Computed values

Measurements on Ni2NbSn (Fm-3m) find a volume of 14.58 Å³/atom (diffraction). According to HSE06+D3, full-Heusler Ni₂NbSn has an average volume per atom of 14 Å³ per atom.
When PtGe (Pnma) is measured, the volume is 16.08 Å³/atom (diffraction). According to LAK, orthorhombic platinum monogermanide has an average volume per atom of 17 Å³ per atom.
At the BEEF-vdW level, BiCuOSe in P4/nmm shows an average volume per atom of 18 Å³ per atom.
According to DFT-LDA, YNiGe₃ in Cmmm has an average volume per atom of 17 Å³ per atom.